Simulation summary

Formula	Symmetry	Case	experimental value	Theory	Result
hexagonal BaGeZn	#194	without spin polarization	-	DFT (r2SCAN)	ρ 5.53 g/cm³; cohesive energy Ec 3.06 eV/atom; DOS at the Fermi level 0.167 per eV per atom
Ti2Be3Ga	R-3m	-	-	DFT (r2SCAN)	formation energy per atom -0.34 eV/atom
tetragonal Cd2MnTe3	#119	-	-	HSEsol	volume 33.0 A^3/atom
rock-salt GeSe	-	-	GeSe (Pnma): smallest direct gap 1.15 eV (single crystal, room-temperature absorption)	hybrid DFT (HSE06)	calculated lowest direct bandgap 0.15 eV
ScHf3N4	R-3m	-	-	DFT (r2SCAN)	bulk modulus B 262 GPa
6H-BaO3Tc	-	without spin polarization	-	DFT (r2SCAN)	bulk modulus B 160 GPa
monoclinic BaBi2O4	#12	-	-	DFT (r2SCAN)	ρ 6.82 g/cm³; formation energy ΔEcp relative to the most competing phases -29 meV per atom; cohesive energy Ec 4.40 eV/atom
CuN3	I41/amd	-	CuN3 (I41/a): band gap 4.17 eV	hybrid DFT (HSE06)	calculated lowest direct bandgap 2.04 eV